First-principles data

## LaGe3N5 (Pna2_1)
r2SCAN meta-GGA results
density: 5.90 g/cm³
cohesive energy: 4.94 eV/atom

## AuV2Ge (P4/mmm)
r2SCAN meta-GGA results
density: 10.16 g/cm³
energy above competing phases: 150 meV/atom
cohesive energy: 4.34 eV/atom
states at Fermi level: 0.46 per eV per atom

## Bi4Te5 (R3m)
HSE06+D3 results
formation energy: -0.2 eV per atom
experimental value: Bi4Te5 (P-3m1): formation enthalpy -149.2 kJ/mol (powder, 298 K, EMF of concentration cells)

## RuCu3O4 (P-1)
r2SCANh results
formation energy: -0.8 eV per atom

## NiAl2GeO6 (R3)
HSE06 hybrid DFT results
remark: the magnetic order is undecided
net magnetic moment: 0.2 μB per atom

## ZnCdSb2(10-2) slab (P2_1/m)
r2SCAN meta-GGA results
surface energy: 0.3 J/m²

## Cu2CsF6 (I4_1/amd)
r2SCAN+rVV10 results
largest atomic moment: 0.98 μB
magnetisation: 0.00 T
size of the spin polarisation at Fermi level: 0.00 %
lead of parallel spins over the best other order: -41 meV per magnetic atom

## V2GaInO6 (Pna2_1)
HSE06 hybrid DFT results
net magnetic moment: 0.0 μB per atom

## Co3V5Y (Pmm2)
r2SCAN meta-GGA results
formation energy: -0.1 eV per atom

## AlCoMn3Ge (P4mm)
r2SCAN meta-GGA results
formation energy: -0.2 eV per atom

## wurtzite BP
HSE06 hybrid DFT results
calculated least direct gap: 3.62 eV
experimental value: BP (F-43m): smallest direct gap 4.25 eV (film, photo- and electroreflectance)

## ZrGaScZnN4 (Pc)
r2SCAN meta-GGA results
bulk modulus: 154 GPa

## CuFeSc2O5 (P-6m2)
r2SCAN+U results
calculated least direct gap: 1.55 eV

## Ca2Ba3O5 (P3)
r2SCAN meta-GGA results
density: 5.10 g/cm³
energy above competing phases: 55 meV/atom
cohesive energy: 5.34 eV/atom

## Al2GeO5(11-2) slab (C2/c)
r2SCAN meta-GGA results
surface energy: 1.6 J/m²

## Mo2B2O9 (C2)
r2SCAN meta-GGA results
formation energy: -2.2 eV per atom

## Pd3Co2Fe11(221) slab (Pm-3m)
r2SCAN meta-GGA results
surface energy: 2.3 J/m²

## RbZnSb (P-6m2)
r2SCAN+rVV10 results
density: 4.58 g/cm³
energy above competing phases: 5 meV/atom
cohesive energy: 2.26 eV/atom

## ZrMnSe3 (P-1)
r2SCAN+rVV10 results
largest atomic moment: 4.25 μB
magnetisation: 0.00 T
lead of parallel spins over the best other order: -30 meV per magnetic atom

## In2Ru3La5 (I2_13)
r2SCAN meta-GGA results
energy above competing phases: -14 meV/atom
states at Fermi level: 0.77 per eV per atom

## VTi2N3 (Immm)
r2SCAN meta-GGA results
shear modulus: 187 GPa
Young's modulus: 459 GPa

## FeCrV2O8 (P1)
r2SCAN+U results
gain of a spin spiral over the lowest collinear order: 1.4 meV per magnetic atom
twist of the spin spiral: 254 ° per nm
period of the spin spiral: 14 Å
angle from collinear of the spiral's nearest spins that turn: 72 °

## La7B (P-31m)
r2SCAN meta-GGA results
remark: the magnetic order is undecided
net magnetic moment: 0.0 μB per atom

## wurtzite AlN (P63mc)
diffusion Monte Carlo on cohesion (with LDA's fixed nodes, against r2SCAN) results
correction by diffusion Monte Carlo to the cohesive energy: -0.01 eV per atom